Q: What does r2SCAN+rVV10 give for CuK11Si12O12N12 (space group P1, no. 1)?
A: The V/N is 13 Å^3/atom.

In the lab, K4P2O6·4H2O (Cc) shows a volume of 12.09 Å³/atom (100 K, diffraction).
Q: What does DFT (r2SCAN) give for K4P2O6·4H2O (space group Cc, no. 9)?
A: The V/N is 12 Å^3/atom.

Q: What does DFT (PBEsol) give for Ni11CuSn2Te4 (space group P4mm)?
A: The formation enthalpy is -0.2 eV atom⁻¹.

Task: estimate the a learned potential, on slabs that it relaxed and DFT didn't result for strontium nickelate (SrNiO3) (space group Pnma, no. 62).
Answer: area-weighted surface energy of the Wulff shape (MLIP-relaxed slabs, no DFT relaxation) 1.08 J m-2, surface area share of the dominant form in the equilibrium morphology (slabs relaxed by ML potential, not DFT) 45 %, flatness of the Wulff polyhedron based on surface slabs relaxed only with a machine-learned force field 1.07, equilibrium crystal shape (ECS) elongation from MLFF-relaxed slabs without DFT relaxation 2.12 and Wulff shape sphericity (MLIP-relaxed slabs, no DFT relaxation) 0.86

Q: What does DFT (r2SCAN) give for Ir2Ba4O9 (space group P-3m1, no. 164)?
A: The K_0 is 93 GPa.

Task: estimate the DFT (r2SCAN) result for Lu as a dilute alloying solute in Ga2Co (space group P4/mmm, no. 123).
Answer: dilute heat of solution of Lu -0.30 eV, heat of solution of lutetium at its solubility limit 1.45 eV and relaxation volume of the Lu solute 1.4 Å3

Q: What does DFT (r2SCAN) give for Zr6Si11 (space group Amm2, no. 38)?
A: The V/N is 18 Å^3/atom.

Q: What does r2SCAN+rVV10 give for ordered Rb1.5K0.5TeO3 (space group P-3, no. 147)?
A: The D_calc is 4.21 g/cc, the decomposition energy (negative if stable) is 2 meV per atom and the cohesive energy is 3.78 eV atom⁻¹.

Task: estimate the DFT (r2SCAN) result for the (201) face of SnHfBa2O6 (space group P4/mmm, no. 123).
Answer: γ_surf 1.3 J m-2

Q: What does r2SCAN+U+rVV10 give for Ca4Ni3O12 (space group P-1, no. 2)?
A: The V/N is 12 Å^3/atom.

Q: What does DFT (r2SCAN) give for YNdB2N4 (space group P1, no. 1)?
A: The formation enthalpy is -1.6 eV atom⁻¹.

Task: estimate the DFT (r2SCAN) result for Sc8B8N3Cl (space group P3m1, no. 156).
Answer: flatness of the minimum-surface-energy crystal shape 3.33, largest {hkl} Wulff area fraction 62 %, Wulff-averaged surface energy 1.28 J m-2 and formation energy of a 5 nm nanoparticle -1.195 eV atom⁻¹